Simulation summary

formula & space group & case & theory & result & measured \\
\hline
Cs₃AlBi₂ & Ibam & - & DFT (PBE) & volume 49.9 Å³/atom & - \\
Y$_2$RuIrGa$_2$ & Pmn2$_1$ & - & DFT (PBE) & density 8.79 g/cm³; energy above competing phases 4 meV/atom; cohesive energy 5.31 eV/atom; states at Fermi level 0.75 per eV per atom & - \\
InCrF$_3$ & P3$_1$21 & - & r2SCAN+rVV10 & energy of formation -2.32 eV/atom & - \\
Sr2RhSi3 & Fmmm & - & DFT (r2SCAN) & volume 23.1 Å³/atom & - \\
BaCu$_8$P$_4$ & I4/m & - & DFT (r2SCAN) & density 6.48 g/cm³; energy above competing phases -33 meV/atom; cohesive energy 3.95 eV/atom; states at Fermi level 0.29 per eV per atom & - \\
Li$_2$MgTiO$_4$ & P4/nmm & - & DFT (r2SCAN) & net moment 0.00 μB/atom & - \\
TlTh$_2$Te$_6$ & Amm2 & - & r2SCAN+rVV10 & density 7.52 g/cm³; energy above competing phases -21 meV/atom; cohesive energy 4.43 eV/atom; states at Fermi level 0.09 per eV per atom & - \\
full-Heusler ScCo$_2$Ge & - & - & DFT (PBE) & net moment 0.26 μB/atom & - \\
CsBF$_4$ & I4$_1$/amd & - & DFT (PBE) & density 3.29 g/cm³; energy above competing phases 6 meV/atom; cohesive energy 4.97 eV/atom & CsBF4 (barite type, Pnma): density = 3.305 g/cm³ \\
MoO2 & R3m & - & DFT (PBE) & net moment 0.00 μB/atom & - \\
(H$_3$O)$_2$Sr(SO$_4$)$_2$ & R$\bar{3}$ & gap: G0W0 & the Bethe-Salpeter equation (on r2SCAN's bands) & binding energy of the lowest singlet exciton by the Bethe-Salpeter equation 1.260 eV; height of the first bright exciton above the lowest singlet 0.000 meV; separation of the lowest singlet from the first that isn't dark 0.000 meV; total oscillator strength of the first bright exciton 0.30 per nm³; best-polarised oscillator strength of the first bright exciton 0.5 per nm³; height of the lowest singlet exciton above the lowest triplet 343.2 meV & - \\
YCuTeSe & P3m1 & - & DFT (r2SCAN) & net moment 0.00 μB/atom & - \\
CaPb$_2$OsO$_6$ & P2$_1$/c & - & a test of r2SCAN's magnetic order (no splitting calculated) & mean altermagnetic splitting in HSE06 0.000 eV & - \\
KBeSb & P6$_3$/mmc & - & DFT (r2SCAN) & density 3.39 g/cm³; energy above competing phases 23 meV/atom; cohesive energy 2.76 eV/atom & - \\
Fe(OH)$_2$F & Cc & - & r2SCAN+U & density 3.59 g/cm³; energy above competing phases 0 meV/atom & - \\
CuCrF$_6$ & P$\bar{1}$ & - & hybrid DFT (HSE06) & largest atomic moment 1.62 μB; magnetisation 0.34 T & - \\
CrNbO$_4$ & Cmmm & - & r2SCAN+U+rVV10 & volume 10.8 Å³/atom & - \\
LiAuI$_4$ & C2/c & - & r2SCAN+rVV10 & density 5.60 g/cm³; energy above competing phases 49 meV/atom; cohesive energy 2.33 eV/atom & - \\
rocksalt ZrSe & Fm$\bar{3}$m & no spin & DFT (PBE) & volume 20.6 Å³/atom & - \\
K$_2$CuRhCl$_6$ & P4/mnc & - & DFT (r2SCAN) & electronic permittivity by r2SCAN 6.93 & - \\
SrCoIn$_4$Sn & P4/mmm & no spin & DFT (r2SCAN) & computed band gap 0.00 eV & - \\
BiIrS$_3$ & Pnma & - & hybrid DFT (HSE06) & computed band gap 1.08 eV & - \\
Cs$_3$MnCl$_5$ & I4/mcm & - & r2SCAN+U & density 3.28 g/cm³; energy above competing phases 6 meV/atom & density = 3.3 g/cm³ (Cs3CoCl5 type, X-ray density) \\
LiSrIr & Pnma & - & DFT (r2SCAN) & volume 20.5 Å³/atom & - \\
Rb$_3$Cu$_4$F$_{12}$ & I4mm & - & DFT (r2SCAN) & energy of formation -2.16 eV/atom & - \\
Hf2Re3Ir & P63/mmc & - & DFT (r2SCAN) & computed band gap 0.00 eV & - \\
Sc$_2$Co & I4/mcm & no spin & DFT (r2SCAN) & volume 18.5 Å³/atom & Sc2Co (I4/mcm): volume = 19.04 Å³/atom (diffraction) \\
Na$_2$NiPdF$_6$ & P2$_1$/c & - & DFT (PBE) & largest atomic moment 1.48 μB; magnetisation 0.00 T & - \\
PbSnS$_3$ & Pnma & - & hybrid DFT (HSE06) & computed band gap 1.74 eV & band gap = 1.05 eV (orthorhombic) \\
MgCoAl2 & P21/c & - & r2SCAN+rVV10 & net moment 0.00 μB/atom & - \\
CdSeO$_3$ & Pnma & - & r2SCAN+rVV10 & volume 13.4 Å³/atom & volume = 13.43 Å³/atom (298 K, diffraction) \\
BaSiO$_3$ & R$\bar{3}$m & - & DFT (r2SCAN) & density 5.98 g/cm³; energy above competing phases 256 meV/atom; cohesive energy 6.03 eV/atom & BaSiO3 (P212121): density = 4.44 g/cm³ \\